Ba2DySbO6 (Fm-3m): theory against experiment

Density
- calculated, r2SCAN: 7.25 g/cm³
- calculated, PBE: 7.06 g/cm³
- calculated, PBEsol: 7.301 g/cm³
- expt.: 7.259 g/cm³ (cubic)

Band gap
- calculated, r2SCAN: 0.00 eV
- calculated, MS0: 0.00 eV
- calculated, LDA: 0.00 eV
- calculated, MS1: 0.00 eV
- calculated, PBEsol: 0.00 eV
- calculated, GAM: 0.00 eV
- calculated, PBEsol+SOC: 0.00 eV
- expt.: 4.52 eV (UV-Vis reflectance)

Volume
- calculated, PBEsol: 14.89 Å³/atom
- calculated, MS0: 15.13 Å³/atom
- calculated, PBE: 15.4 Å³/atom
- calculated, MS1: 15.22 Å³/atom
- calculated, MACE-MPA-0 (machine-learned potential): 15.45 Å³/atom
- calculated, r2SCAN: 15.02 Å³/atom
- calculated, GAM: 15.69 Å³/atom
- expt.: 14.98 Å³/atom (diffraction)

Static dielectric constant
- calculated, r2SCAN: 21.8
- expt.: 17 (polycrystal, 97% dense, dielectric measurement at 3 MHz)

Lattice constant a
- calculated, PBEsol: 8.415 Å
- expt.: 8.431 Å (cubic)
- expt.: 8.425 Å (neutron powder diffraction)